DFT results

| crystal | space group | case | functional | remark | result | experiment |
|---|---|---|---|---|---|---|
| Ti₂Mo₂SeTe₇ | P3m1, No. 156 | ε_biax = -1.6% in the (0001) plane | LDA | - | density of states within about 0.4 eV of the Fermi level 0.521 states/eV per atom; energy relative to the unstrained cell 5.245 meV/atom; mean in-plane stress, positive in tension -1.977 GPa | - |
| In₄P₃Sb | Cm, No. 8 | - | PBEsol | - | shear modulus (Hill average) 28.09 GPa; Young's modulus (Hill average) 72.66 GPa; Poisson's ratio (Hill average) 0.294; Vickers hardness (empirical estimate) 4.241 GPa; longitudinal speed of sound in a polycrystal 4.346 km/s; transverse speed of sound in a polycrystal 2.349 km/s | - |
| NaNF₆ | Fm3̄m, No. 225 | - | PBE0@PBE | - | computed smallest direct gap 5.162 eV | - |
| TiNbO₄ | Cmmm, No. 65 | ε_biax = +1% in the (001) plane | SevenNet-0 (machine-learned potential) | - | volume 11.6 Å³/atom | - |
| Co₃PdSi₈ | Pmmm, No. 47 | - | PET-OMat-S (machine-learned potential) | without LO-TO splitting | highest zone-center phonon frequency 379 cm-1 | - |
| CdMnTe2 | R3m | at 1.5 GPa | PET-OMat-S (machine-learned potential) | - | volume 32.8 Å³/atom | - |
| Ga₂PAs | Pm, No. 6 | - | HSE06@PBE | - | computed band gap 1.92 eV | Ga2PAs (alloy, F-43m): band gap = 2.0 eV (300 K) |
| AuZn3 | R-3m | - | PET-OMat-S (machine-learned potential) | without LO-TO splitting | highest zone-center phonon frequency 184 cm-1 | - |
| NbP | Fm3̄m, No. 225 | - | PBEsol | - | density 6.510 g/cm³; mean distance to the nearest neighbour 2.509 Å; lattice constant a 5.019 Å; shortest distance from Nb to another atom 2.509 Å | NbP (tetragonal, I41md): density = 6.5 g/cm³ (298 K) |
| KLaTi₂O₆ | P4/mmm, No. 123 | - | PBE | - | volume 12.2 Å³/atom | - |
| RbTaO₃ | R3m, No. 160 | - | PBE | - | energy relative to the Amm2 structure 0.21 meV/atom | - |
| PbCdS2 | Cm | - | revPBE | - | density of states within about 0.2 eV of the Fermi level 0.046 states/eV per atom | - |
| HfZr₂O₆ | P3̄m1, No. 164 | - | PBE | - | volume 11.1 Å³/atom | - |
| GaAl₃PSb₂As | Pm, No. 6 | - | r2SCAN+D3(BJ)-ATM | - | formation energy -0.38 eV/atom | - |
| Hf₄CN₂ | Cmme, No. 67 | at a pressure of 2.5 GPa | r2SCAN | - | lattice constant a 6.401 Å; lattice constant b 9.110 Å; lattice constant c 6.399 Å; density 13.42 g/cm³; mean distance to the nearest neighbour 2.228 Å; shortest distance from Hf to its first shell of neighbours 2.181 Å | - |
| Zn₅SSe₄ | R3m, No. 160 | +1% (0001) biaxial strain, out-of-plane dimension fixed | PET-MAD-S 1.6+D3(BJ) (machine-learned potential) | - | energy relative to the unstrained cell 2.122 meV/atom; mean in-plane stress, positive in tension 1.528 GPa | - |
| GaAlP2 | P-4m2 | +1.5% uniaxial strain along [100], other dimensions held | PBE | - | lowest optical phonon at the zone centre (negative if imaginary) 124.3 cm⁻¹ | - |
| Al₂AsSb | P4̄m2, No. 115 | ε_biax = +1% in the (001) plane | revPBE | - | hole mass (harmonic mean over directions) 0.174 m_e; energy relative to the unstrained cell 1.502 meV/atom; mean in-plane stress, positive in tension 0.877 GPa | - |
| Sn3Ge | C2/m | -1.5% uniaxial strain along [100] | PBEsol | - | volume 24.7 Å³/atom | - |
| TiRu | Pm3̄m, No. 221 | at the lattice parameters of ZrRu | PBE | - | mean distance to the nearest neighbour 2.832 Å; mean distance from the Ti site to its 8 nearest neighbours 2.832 Å | - |
| WP | P6₃/mmc, No. 194 | - | PBE | - | density 9.935 g/cm³; mean distance to the nearest neighbour 2.363 Å; lattice constant a 4.093 Å; lattice constant c 4.949 Å; shortest distance from W to another atom 2.363 Å | WP (Pnma): density = 12.365 g/cm³ (X-ray) |
| Li3In | Fm-3m | -3% uniaxial strain along [110] | PBE | - | computed band gap 0.00 eV | - |
| SnCO₄ | P321, No. 150 | - | HSE06@PBE | - | computed smallest direct gap 2.663 eV | - |
| body-centered tetragonal ZnO | - | - | PBE+D3(BJ) | without LO-TO splitting | highest zone-center phonon frequency 564 cm-1 | ZnO (P63mc): highest zone-centre phonon = 552 cm⁻¹ (the silent B1 mode, at 10 K, by inelastic neutron scattering, on a single crystal) |
| LiCo₆P₄ | P6̄m2, No. 187 | ε_biax = -3% in the (112̄0) plane | r2SCAN | - | density of states within about 0.4 eV of the Fermi level 0.533 states/eV per atom | - |
| La2FeAlO6 | P4/mmm | at 6 GPa | PBE | doubtful | largest spin moment on one atom 2.223 μB | - |
| GaAl2B3N6 | Amm2 | - | PET-OMAD-S+D3(BJ) (machine-learned potential) | - | lowest optical phonon at the zone centre (negative if imaginary) -278.6 cm⁻¹ | - |
| alpha-Cr₂O₃ | - | +2.25% uniaxial deformation along [112̄0] | r2SCAN | - | net magnetic moment 0.00 μB/atom | - |
| cubic perovskite CsTlCl₃ | Fm3̄m, No. 225 | - | LDA | - | hole mass (harmonic mean over directions) 0.468 m_e | - |
| Mo₅Ge₃ | I4/mcm, No. 140 | - | r2SCAN | - | formation energy -0.11 eV/atom | - |
| fluorite-type AuGa₂ | - | - | PBE | - | elastic constant C44 23.48 GPa; Poisson's ratio (Hill average) 0.388; longitudinal speed of sound in a polycrystal 3.182 km/s; transverse speed of sound in a polycrystal 1.364 km/s; elastic Debye temperature 169.2 K | Debye temperature = 140 K (from 197Au recoil-free fraction, Mössbauer recoil-free fraction) |
| WZ InP | - | - | PBEsol | - | volume 25.4 Å³/atom | InP (F-43m): volume = 25.41 Å³/atom (diffraction) |